Calculated properties

crystal, symmetry, case, method, result, measured
Bi3Fe4LaO12, Pm, -, r2SCAN+U, volume 13.5 Å³/atom, -
KMnO4V, P321, "gap: HSE06, wavelength: 589, thickness: 500", r2SCAN+U with independent particles and HSE06's gap, electronic permittivity by independent particles 3.49, -
Li6MgPb2, P3m1, no spin, DFT (r2SCAN), volume 19.1 Å³/atom, -
H2NiS2, R-3, -, DFT (r2SCAN), density 2.72 g/cm³; energy above competing phases 81 meV/atom; cohesive energy 3.26 eV/atom, -
W4Si8N16Se3, Pc, -, hybrid DFT (HSE06), computed least direct gap 2.56 eV, -
Lu6O7S2, Pm, -, DFT (PBE), formation energy -3.18 eV/atom, -
Bi2GaMnO6, Cm, -, r2SCAN+U+rVV10, formation energy -1.70 eV/atom, -
Cl6KMnTl, R3, -, r2SCAN+U, formation energy -1.38 eV/atom, -
URhPtAlSi, P4/nmm, -, DFT (r2SCAN), largest atomic moment 2.40 μB; magnetisation 0.00 T; size of the spin polarisation at Fermi level 0.0 %; lead of parallel spins over the best other order -123.3 meV per magnetic atom, -
CaLaPb, Pnma, -, DFT (r2SCAN), volume 33.8 Å³/atom, -
Co3Fe2LiO8, R-3m, -, r2SCAN+U, formation energy -1.50 eV/atom, -
F3LiSn, P6_3mc, -, r2SCAN with spin-orbit coupling, spin splitting at the valence edge in r2SCAN 4 meV; spin splitting at the conduction edge in r2SCAN 2 meV; valley splitting of the valence edge in r2SCAN 4 meV, -
γ-germanium monoselenide, P6_3mc, -, hybrid DFT (HSE06), computed band gap 0.22 eV, "GeSe (P63mc): optical gap 0.5 eV (nanostructure, doped, 295 K, synchrotron FTIR absorbance)"
GaSe, C2/m, -, HSE06+D3, volume 24.1 Å³/atom, GaSe (P63/mmc): volume 24.24 Å³/atom (diffraction)
Ca2Cu2In, Immm, -, DFT (r2SCAN), formation energy -0.29 eV/atom, -
AuO2Sc, P6_3/mmc, -, DFT (PBEsol), density 8.40 g/cm³, -
AgCsCu2Se2, C2/m, no spin, DFT (PBE), computed least direct gap 1.83 eV, -
O5Rb4Tl4Zn, I-4, -, r2SCAN+rVV10, density 6.23 g/cm³; energy above competing phases 196 meV/atom; cohesive energy 3.04 eV/atom, -
NbO4Tl3, Imm2, -, r2SCAN+rVV10, volume 20.5 Å³/atom, -
Cs2O3Pb2, R-3m, -, r2SCAN+rVV10, density 6.55 g/cm³; energy above competing phases 17 meV/atom; cohesive energy 3.74 eV/atom, -
FeB-type titanium monosilicide, Pnma, -, DFT (r2SCAN), magnetic moment 0.00 μB/atom, -
CMn3Sb, R-3m, -, DFT (r2SCAN), density 7.15 g/cm³; cohesive energy 4.06 eV/atom; states at Fermi level 0.495 per eV per atom, -
Mo2O5, C2/c, -, r2SCAN+U, largest atomic moment 0.64 μB; magnetisation 0.29 T; size of the spin polarisation at Fermi level 100 %; lead of parallel spins over the best other order 7 meV per magnetic atom, -
phase II phosphorus pentachloride, -, -, r2SCAN+D4, formation energy -0.80 eV/atom, "formation enthalpy -106 kcal/mol, or -0.7661 eV/atom (relative to white phosphorus)"